Calculated properties

In experiments on Ni3P (I-4), the volume is 10.98 Å³/atom (diffraction).
Task: estimate the DFT-LDA result for Ni3P (space group P6_322, hexagonal).
Answer: volume 11.6 Å³/atom

Q: What does rev-vdW-DF2 give for As5Ga (space group Cc, monoclinic) (at 8 GPa)?
A: The volume is 18.9 Å³/atom.

Experiment gives unstrained AsGeSe (Pnna) a volume of 24.94 Å³/atom (diffraction).
Q: What does r2SCAN+D3(BJ) give for AsGeSe (space group Pnna, orthorhombic) (+1.5% uniaxial strain along [100])?
A: The volume is 25.7 Å³/atom.

Q: What does PET-OMAD-S (machine-learned potential) give for AgCu3 (space group Pmmn, orthorhombic)?
A: The volume is 12.7 Å³/atom.

Q: What does HSE06 hybrid DFT give for CrB-type GeY?
A: The volume is 22.6 Å³/atom.

Q: What does MACE-MPA-0 (machine-learned potential) give for C4SiV2Zr (space group P3m1, trigonal)?
A: The volume is 12.2 Å³/atom.

Q: What does SevenNet-0 (machine-learned potential) give for Au3NbTe4 (space group P-43m, cubic)?
A: The volume is 33.4 Å³/atom.

Q: What does HSE06 hybrid DFT give for SrLu2HfO6 (space group R-3)?
A: The volume is 15.0 Å³/atom.